Simulation summary

Within MS-B86bl, Ta4W2TiAl (P4/mmm) (2 + 2 superlattice) is found to have a V/N of 16.9 Å³/atom.

Within DFT-PBEsol, YSeS (No. 59) (m/n superlattice, m = 2, n = 2) is found to have a median energy of optical transitions of 4.552 eV.

In experiments on TiSi2 (Fddd), the volume is 14.14 Å³/atom (diffraction). Within PET-OMat-S (machine-learned potential), C54 TiSi2 is found to have a V/N of 14.1 Å³/atom.

Cu10InPb (Pmmm) was studied in DFT-PBEsol, where its heat of formation equals 0.10 eV per atom.

La2Lu2SiGeO (No. 107) (m/n superlattice, m = 1, n = 1) was studied in DFT-r2SCAN, where its DOS within ~0.4 eV of EF equals 0.691 states/eV per atom.

Within DFT-r2SCAN, Ca2LaGeN (P4/mmm) is found to have a V/N of 23.1 Å³/atom.

Within SCAN+rVV10, CoCu2 (Cmcm) is found to have a net magnetization of 0.61 Bohr magnetons per atom.

Within DFT-r2SCAN, Mg2YSiGe (Cmme) (2 + 2 superlattice) is found to have a ρ_calc of 3.863 g/cm^3, a mean nearest-neighbour distance of 2.675 angstrom, an a-axis lattice constant of 5.923 angstrom, a b-axis lattice constant of 11.67 angstrom, a cell length c of 11.85 angstrom and an average distance between Ge and its 5 nearest neighbours of 2.651 angstrom.

Within DFT-PBEsol, TaNb2WGa2 (No. 99) (m/n superlattice, m = 2, n = 2) is found to have a heat of formation of -0.13 eV per atom.

Within PBEsol+DMFT, TiSe2 (Fd-3m) is found to have a highest long-lived on-site d-electron moment in the paramagnetic (PM) phase of 0.065 Bohr magnetons and a max. instantaneous d moment of 1.457 Bohr magnetons.

BaSb2 (No. 11) was studied in DFT-r2SCAN, where its average distance between Ba and its 10 nearest neighbours equals 3.685 angstrom.

Experiment gives SnSe2 (P-3m1) a formation enthalpy of -124.7 kJ/mol, or -0.4308 eV/atom (298 K). SnSe2 (I-42d) was studied in DFT-PBEsol, where its heat of formation equals -0.26 eV per atom.

CoNiSi2 (No. 11) (m/n superlattice, m = 1, n = 1) was studied in DFT (LDA), where its DOS within ~0.4 eV of EF equals 0.367 states/eV per atom.

SrMg3Ag2 (No. 191) was studied in v2-sregTM, where its DOS within ~0.4 eV of EF equals 0.535 states/eV per atom.

CsRbCd2SbBi (No. 28) (m/n superlattice, m = 2, n = 2) was studied in DFT-PBEsol (remark: doubtful: the k-mesh, or the interpolation on it, may be too coarse), where its DOS within ~0.4 eV of EF equals 0.126 states/eV per atom.

HfTiWAl2Ga (No. 10) (m/n superlattice, m = 2, n = 2) was studied in DFT-HSE06, where its DOS within ~0.4 eV of EF equals 0.446 states/eV per atom.

Within DFT-PBEsol, Ba2Zn4Si3Ge (No. 38) is found to have a heat of formation of -0.37 eV per atom.

Within r2SCAN+D4, a two-dimensional structure of Po2Bi2S is found to have an electron affinity (EA) of 4.21 eV.

SiGe (P21) (4 + 4 superlattice) was studied in DFT-r2SCAN, where its absorption edge at α = 10 μm⁻¹ equals 1.521 eV, its reflectance (589 nm) equals 56.70 %, its refractive index at 589 nm equals 6.433, its imaginary refractive index (589 nm) equals 2.046, its refractive index at 193 nm equals 0.909 and its imaginary refractive index (193 nm) equals 2.674.

Within PET-MAD-S 1.6 (machine-learned potential), Zr3CuAuIn (No. 123) (m/n superlattice, m = 1, n = 1) is found to have a heat of formation of -0.33 eV per atom.

Within DFT-PBEsol, Rb2AlGaS4 (No. 6) (m/n superlattice, m = 2, n = 2) is found to have a calculated E_gap of 2.95 eV.

Within MVS, Cd2In2BiSbSe2 (No. 6) (m/n superlattice, m = 1, n = 1) is found to have a directional harmonic mean hole mass ⟨1/mh*⟩⁻¹ of 0.154 m₀.

Within DFT-PBEsol, MnFeB (No. 125) (m/n superlattice, m = 2, n = 2) is found to have a calculated E_gap of 0.00 eV.

Within WC, TiNbCu4Al2 (No. 123) (m/n superlattice, m = 1, n = 1) is found to have a net magnetization of 0.08 Bohr magnetons per atom.

MoPdCo2Ge2 (No. 99) was studied in PET-OMat-S (machine-learned potential), where its V/N equals 13.9 Å³/atom.

A two-dimensional structure of ErHCl (two monolayers stacked with a 180° twist, chlorine above chlorine) was studied in rVV10, where its electron work function equals 4.52 eV.

Within DFT-PBEsol, Co3Ru3Al5Ge (No. 35) (m/n superlattice, m = 1, n = 1) is found to have a ρ_calc of 7.692 g/cm^3, a mean nearest-neighbour distance of 2.492 angstrom, an a-axis lattice constant of 4.134 angstrom, a b-axis lattice constant of 12.40 angstrom, a cell length c of 5.789 angstrom and an average distance between Co and its 8 nearest neighbours of 2.501 angstrom.

BaAg2Ga (No. 166) was studied in DFT-r2SCAN, where its calculated E_gap equals 0.00 eV.

ZnSnTe2 (No. 166) (m/n superlattice, m = 2, n = 2) was studied in DFT-r2SCAN, where its ρ_calc equals 6.611 g/cm^3, its mean nearest-neighbour distance equals 2.997 angstrom, its a-axis lattice constant equals 4.260 angstrom, its cell length c equals 42.12 angstrom, its average distance between Sn and its 6 nearest neighbours equals 3.128 angstrom and its average distance between Zn and its 6 nearest neighbours equals 2.922 angstrom.

TiGeO4 (No. 65) (m/n superlattice, m = 1, n = 1) was studied in DFT-PBEsol, where its V/N equals 10.0 Å³/atom.

2H-CuAlO2 (P63/mmc) was studied in DFT-HSE06, where its CBM effective mass equals 0.68 m₀.

Within DFT-r2SCAN, Nb2MoCu (No. 123) is found to have a V/N of 15.9 Å³/atom.